Calculations on orthorhombic SnF2 (under uniaxial strain of +1% in the [100] direction) with rev-vdW-DF2 yield a distance from tin to the furthest atom in its first coordination sphere of 2.373 Å and an average lateral strain of -0.238 %.
With r²SCAN, we obtain for In3GaAlAs5 (R3m) a density of 5.175 g/cc, an average distance from each atom to its closest neighbor of 2.528 Å, a unit cell dimension a of 4.195 Å, a lattice constant c of 51.51 Å and an average As-site bond length (4 nearest neighbors) of 2.573 Å.
Calculations on Pb2TiRuO6 (I4/m) with r²SCAN yield a unit cell dimension a of 5.562 Å, a lattice constant c of 7.914 Å, a density of 8.944 g/cc, an average distance from each atom to its closest neighbor of 2.108 Å, a shortest O nearest-neighbour distance of 1.967 Å and a distance from oxygen to the furthest atom in its first coordination sphere of 1.987 Å.
With PET-OMat-S (machine-learned potential), we obtain for Ba3HfTi2O9 (Pmm2) a mean atomic volume of 14.0 A^3/atom.
With HSE06@PBE, we obtain for InGa4AlN6 (Cm) (+2% biaxial (010) strain at constant perpendicular cell length) a computed energy band gap of 2.42 eV.
With GGA-PBE, we obtain for Si2GeN4 (P21/m) (remark: doubtful) an electron effective mass of 0.50 mₑ.
Calculations on TiNi2Au (Fm-3m) with EAM (force field) (remark: doubtful: the cell is unstable against strain in DFT) yield an arithmetic mean of the Voigt and Reuss shear moduli of 31.05 GPa, a Young's modulus E in the Hill approximation of 86.52 GPa, a C11 of 141.7 GPa, a C12 of 131.3 GPa, a C44 of 80.45 GPa and a Hill-averaged Poisson ratio of 0.393.
With PET-OMat-S (machine-learned potential), we obtain for AgCuCl2 (P3m1) (ε_biax = -1.2% in the (0001) plane) (remark: without LO-TO splitting) a maximum zone-center phonon frequency (no LO-TO splitting) of 250 1/cm.
With GGA-PBEsol, we obtain for Sn2GeSi5 (R3m) (ε_biax = -1% in the (100) plane) a mean atomic volume of 23.4 A^3/atom.
With HSE06@PBE, we obtain for CdZn2S3 (P3m1) (uniaxially strained by -3.6% along [1-100], zero transverse strain) a computed smallest direct gap of 2.406 eV.
With PET-OMAD-S (machine-learned potential), we obtain for AgAsO3 (C2/c) a mean atomic volume of 14.4 A^3/atom. Experiment gives AgAsO3 (Pca21) a volume of 13.57 Å³/atom (diffraction).
With vdW-DF2, we obtain for SnGeTe2 (P4/mmm) a formation energy of -0.22 eV atom⁻¹.
With r²SCAN, we obtain for Cs4V2S5 (Cm) a highest spin magnetic moment among all atomic sites of 1.523 μ_B.
With PBEsol+U, we obtain for MnSbO3 (C2/c) (alternating spin-up and spin-down (100) planes) a highest spin magnetic moment among all atomic sites of 3.817 μ_B.
With DFT-LDA, we obtain for Pd2Si (P63/mmc) a mean atomic volume of 13.6 A^3/atom. Experiment gives Pd2Si (P-62m) a volume of 13.94 Å³/atom (diffraction).
Calculations on SnGe2Te3 (Cm) (-1% biaxial strain in the (100) plane) with PET-OMat-S (machine-learned potential) yield a mean atomic volume of 29.8 A^3/atom.
With GGA-PBEsol, we obtain for 2H-BaMnO3 (P63/mmc) (remark: not the ground state) a unit cell dimension a of 5.671 Å, a lattice constant c of 4.852 Å, a density of 5.904 g/cc, an average distance from each atom to its closest neighbor of 2.089 Å, a shortest Mn nearest-neighbour distance of 1.901 Å and a distance from manganese to the furthest atom in its first coordination sphere of 1.901 Å. Measurements on it find a = 5.7, c = 4.816 Å (295 K, powder X-ray diffraction). Measurements on BaMnO3 (β, hexagonal, P63/mmc) find a density of 6.07 g/cm³ (pycnometry).
With r²SCAN, we obtain for MoGa (P213) a formation energy of 0.06 eV atom⁻¹.
With GGA-PBEsol, we obtain for a sheet of WMoSe4 (+2.4% uniaxial strain along a shortest lattice vector) a unit cell dimension a of 3.350 Å, a cell parameter along the b axis of 5.639 Å, an average distance from each atom to its closest neighbor of 2.515 Å, a vertical distance between the top and bottom atoms of 3.316 Å, a shortest W nearest-neighbour distance of 2.513 Å and a distance from tungsten to the furthest atom in its first coordination sphere of 2.535 Å.
With RPBE, we obtain for vacancy-ordered double perovskite K2SnBr6 (Fm-3m) (ε_biax = -1% in the (110) plane) a strain energy of 0.514 meV atom⁻¹ and an average in-plane stress (tensile positive) of -0.227 GPa.
With r2SCAN+rVV10, we obtain for VPt2Se4Te2 (P-3m1) a net spin moment of 0.17 μB per atom.
Calculations on GePb7 (P-43m) with PW91 (remark: without LO-TO splitting) yield a maximum zone-center phonon frequency (no LO-TO splitting) of 154 1/cm.
With GGA-PBEsol, we obtain for KBaF3 (Pm-3m) a formation energy of -2.92 eV atom⁻¹.
With GLLB-SC, we obtain for In2GaP3 (Cm) (-1.5% biaxial strain in the (001) plane, other dimensions held) an electron effective mass of 0.13 mₑ.